Computed values

In experiments on Al1 N3 Ti4 (P63/mmc), the volume is 11.33 Å³/atom (diffraction).
Task: estimate the AM05 result for Al1 N3 Ti4 (P6₃/mmc).
Answer: volume 11.0 Å³/atom

In the lab, Sr2TiO4 (I4/mmm) shows a volume of 13.58 Å³/atom (diffraction).
Task: estimate the HSEsol result for Ruddlesden-Popper strontium orthotitanate (I4/mmm).
Answer: volume 13.2 Å³/atom

When Cr2O3 (R-3c) is measured, the electronic permittivity is 6.5 (square of refractive index).
Task: estimate the revPBE result for Cr2O3 (R-3c).
Answer: electronic permittivity 9.37

Q: What does optB88-vdW give for cubic spinel cadmium chromite?
A: The formation energy is -1.97 eV/atom.

In the lab, Cd1 Cs1 Te3 Tm1 (Cmcm) shows a volume of 36.54 Å³/atom (293 K, diffraction).
Task: estimate the B3LYP result for Cd1 Cs1 Te3 Tm1 (Cmcm).
Answer: volume 40.7 Å³/atom

Task: estimate the r²SCAN+D4 result for uranium diboride (P6/mmm).
Answer: net magnetic moment 0.39 μB/atom

Experiment gives AgBr (Fm-3m) a zone-centre LO phonon of 138 cm⁻¹ (NaCl type).
Task: estimate the LDA result for rock-salt silver(I) bromide.
Answer: highest phonon at Γ with LO-TO splitting 132 cm⁻¹ and LO phonon at Γ 132 cm⁻¹

In experiments on Li2Te (Fm-3m), a = 6.51 Å (cF12).
Task: estimate the LAK result for antifluorite Li2Te (Fm-3m).
Answer: lattice constant a 6.615 Å